Calculated properties

* Tl2ZnGeSe4 [I-42m], (100) surface, 4.0 Å film: PBEsol computed smallest direct gap 0.859 eV
* SiSn [P$\bar{6}$m2], (0001) face, 21.1 Å layer with hydrogen surface passivation: HSE06 (remark: doubtful: differences from other cells or methods may come from unequal k-meshes, smearings or other settings) computed smallest direct gap 0.705 eV
* Bi₂Sb₂STeSe₄ [Pm, monoclinic]: r2SCAN+rVV10 computed smallest direct gap 0.471 eV
* Te$_{5}$Se [P2], (100) face, d$_{slab}$ = 17.4 Å: rSCAN computed smallest direct gap 0.726 eV
* Bi$_{3}$SbSeTe$_{5}$ [Cm]: HSEsol computed smallest direct gap 0.577 eV
* BiSbS3 [R3m], sheet, 2 layers: HSE06@PBE computed smallest direct gap 1.073 eV
* stishovite (silicon(IV) oxide) [P4$_{2}$/mnm], (100) face, d$_{slab}$ = 12.7 Å: PBEsol computed smallest direct gap 4.530 eV [lab value: bulk SiO2 (P42/mnm): optical gap 8.75 eV (single crystal, 290 K, optical absorption threshold)]
* Sr$_{2}$FeH$_{6}$ [Fm$\bar{3}$m], (111) face, d$_{slab}$ = 12.9 Å: TPSS (remark: doubtful) computed smallest direct gap 1.522 eV
* wurtzite aluminium nitride, (10$\bar{1}$0) face, d$_{slab}$ = 8.1 Å: PBEsol computed smallest direct gap 2.595 eV [lab value: bulk AlN (wurtzite, P63mc): band gap 6.2 eV (298 K)]
* m-zirconium(IV) oxide, (100) face, d$_{slab}$ = 10.1 Å: PBE0@PBE computed smallest direct gap 6.131 eV [lab value: bulk ZrO2 (monoclinic, P21/c): smallest direct gap 5.3 eV (electron energy loss spectroscopy)]
* ilmenite sodium metaantimonate [R$\bar{3}$], (10$\bar{1}$1) face, d$_{slab}$ = 4.5 Å: PBE0@PBE computed smallest direct gap 4.803 eV [lab value: bulk NaSbO3 (ilmenite, R-3): band gap 3.6 eV]
* silicon(IV) sulfide, (110)-oriented film, ≈10 Å thick, S → Se substitution at the outermost S sites: HSE06@PBE computed smallest direct gap 3.202 eV
* Ga$_{5}$As$_{4}$Sb [Cm], (010) face, d$_{slab}$ = 6.1 Å: HSE06@PBE computed smallest direct gap 1.160 eV
* thallium bismuth ditelluride [R$\bar{3}$m], (11$\bar{2}$0) face, d$_{slab}$ = 4.5 Å: PBE computed smallest direct gap 1.064 eV
* zinc-blende SiGe: LDA computed smallest direct gap 1.678 eV
* Sc$_{2}$CS [P3m1]: PBE computed smallest direct gap 1.318 eV
* Pb2SSe [P4/nmm], (100) surface, 8.6 Å film: PBE computed smallest direct gap 1.150 eV [lab value: bulk PbS0.5Se0.5 (alloy, Fm-3m): band gap 0.33 eV (300 K)]
* InY$_{2}$AlN$_{4}$ [P3m1], (11$\bar{2}$0) face, d$_{slab}$ = 7.2 Å: HSE06@PBE computed smallest direct gap 2.231 eV
* TiSiO4 [Cmmm], (010) surface, 15.6 Å film: LDA computed smallest direct gap 0.841 eV
* AlGa$_{2}$N$_{3}$ [Fmm2], atomically thin sheet, layer count 3: PBEsol0 computed smallest direct gap 4.049 eV [lab value: AlGa2N3 (alloy, P63mc): band gap 4.09 eV (film, photoluminescence peak)]
* Mg$_{4}$ZnS$_{5}$ [C2/m], (100) face, d$_{slab}$ = 21.2 Å: HSE06@PBE computed smallest direct gap 2.378 eV
* Al3P2As [Imm2], (010) surface, 17.6 Å film: TPSS computed smallest direct gap 1.610 eV
* AlNbAs$_{2}$Br$_{2}$ [Pm], atomically thin sheet, layer count 2: HSE06@PBE computed smallest direct gap 1.017 eV
* Mg$_{3}$ZnS$_{4}$ [P$\bar{6}$m2]: PBE+D3(BJ) computed smallest direct gap 1.754 eV